Simulation summary

C1 O1 Ti2 (#160); r2SCAN; mean atomic volume: 10 A^3/atom
Ag3 K2 Na1 Sb2 (#166); PBEsol; mean atomic volume: 29 A^3/atom
O3 Sr1 Ti1 (#74); r2SCAN+D3(BJ); mean atomic volume: 12 A^3/atom; vs experiment: O3 Sr1 Ti1 (Pm-3m): volume = 11.91 Å³/atom (diffraction)
B1 In3 N2 P2 (#115), -1.5% biaxial strain in the (001) plane; r2SCAN; mean atomic volume: 17 A^3/atom
As4 S8 Si1 (#216), at 2 GPa; PET-MAD-S 1.6 (machine-learned potential); mean atomic volume: 21 A^3/atom
Br2 Li5 N1 (#71); LDA; mean atomic volume: 16 A^3/atom
CdZnSe2 (R3m), -2% biaxial strain in the (0001) plane; HSE06; mean atomic volume: 25 A^3/atom
Ca1 F1 H3 K2 (#71), +1% biaxial strain in the (001) plane; PBEsol+D4; mean atomic volume: 19 A^3/atom